Calculated properties

- MnFeAu2 (Pmmm), on the lattice of MnFePt2: r2SCAN net magnetic moment 0.0 μB per atom
- tetragonal Sr2RuSnO6 (P4/mmm, #123), P = 8 GPa: PBE (remark: not the ground state) density of states within about 0.2 eV of the Fermi level 0.316 states/eV per atom
- orthorhombic Sc2Cr2Fe2O9 (Pbam, #55): r2SCAN largest spin moment on one atom 4.030 μB
- zinc-blende CdTe (F-43m): rSCAN (remark: without LO-TO splitting) highest zone-center phonon frequency 136 cm⁻¹ [measured: highest zone-centre phonon 141 cm⁻¹ (Raman scattering)]
- rhombohedral MgTiO3 (R3c, #161), using the MgSiO3 cell parameters: PBE static dielectric constant 18 [measured: unstrained MgTiO3 (R-3): static permittivity 16.5 (ceramic, at microwave frequency, slow cooled)]
- cubic Sr2AlBiO6 (Fm-3m, #225), P = 3 GPa: r2SCAN mean electron effective mass 0.22 electron masses
- monoclinic ordered Ga1.5Al0.5O3 (Cm, #8), P = 9 GPa: PBEsol longest distance from Ga to its first shell of neighbours 2.028 Å, change in volume -4.666 %
- orthorhombic V2WMoTe8 (Pmm2, #25): rev-vdW-DF2 longest distance from Te to its first shell of neighbours 2.747 Å
- GaSe, sheet: PET-OMat-S+D3(BJ) (machine-learned potential) mean in-plane Young's modulus of the sheet 67.26 N/m
- rhombohedral ordered PbS0.5Se0.5 (R-3m, #166): r2SCAN formation energy -0.7 eV per atom
- trigonal GaAl2Sb2As (P3m1, #156), biaxially strained by +2% in the (10-10) plane: PBE (remark: without LO-TO splitting) highest zone-center phonon frequency 326 cm⁻¹
- monoclinic K2Ti4Cr2O13 (C2/m, #12): PBE+U net magnetic moment 0.2 μB per atom